We ran B3LYP on cubic CeP12Ru4 (space group #204) and found that its lattice constant a is 8.152 Å. In experiments on CeP12Ru4 (Im-3), a = 8.038 Å (filled skutterudite). We ran G0W0 from r2SCAN, plus r2SCAN's shift by spin-orbit coupling on orthorhombic Ga2GeS6Sn (space group #43) (r2SCAN+rVV10 optimized structure) and found that its calculated band gap is 2.56 eV. We ran PBE0 on monoclinic HKO (space group #14) and found that its lattice constant a is 5.863 Å, its lattice constant b is 3.958 Å, its lattice constant c is 7.970 Å and its cell angle β is 113.73 degrees. In the lab, it shows a = 5.947 Å (77 K, neutron powder diffraction, on the paper's own axes). We ran HSEsol on YAlO3 (space group Pnma) and found that its electronic permittivity is 3.73. Experiment gives it an electronic permittivity of 3.7 (orthorhombic distorted perovskite (Pbnm), single crystal, along c, 300 K, spectroscopic ellipsometry).